{"formula": "Sr2FeTaO6", "sg": "P4/mmm, tetragonal", "xc": "r²SCAN+U", "magnetization M [μB per atom]": 0.0}
{"formula": "Cs2AgCl4", "sg": "P4/mmm, tetragonal", "xc": "r²SCAN+rVV10", "maximum local magnetic moment [μ_B]": 0.36, "saturation magnetisation μ_0M_s [T]": 0.00, "FM stabilisation energy against the most favourable competing order [meV per magnetic atom]": -12}
{"formula": "Ag2In2GeS6", "sg": "Cc", "xc": "G0W0@r²SCAN (with r²SCAN's spin-orbit coupling added)", "calculated minimum direct band gap (G0W0+SOC) [eV]": 2.19, "calculated G0W0+SOC direct–fundamental gap difference [eV]": 0.00}
{"formula": "mercuric oxide (HgO)", "sg": "P42/ncm, tetragonal", "xc": "HSE", "calculated bandgap [eV]": 2.5, "expt.": "HgO (Pnma): band gap = 1.9 eV (powder)"}
{"formula": "WTeSe", "sg": "P63mc, hexagonal", "xc": "r²SCAN+D4", "magnetization M [μB per atom]": 0.0}
{"formula": "CdFeO3", "sg": "P-1, triclinic", "xc": "r²SCAN+U", "mass density [g/cm3]": 6.18}
{"formula": "Ti7C4O6", "sg": "R-3m, rhombohedral", "xc": "r²SCAN+rVV10", "V/N [Å3/atom]": 11}
{"formula": "SrPt4Sn2", "sg": "I4/mcm, tetragonal", "xc": "GGA-PBE", "V/N [Å3/atom]": 21}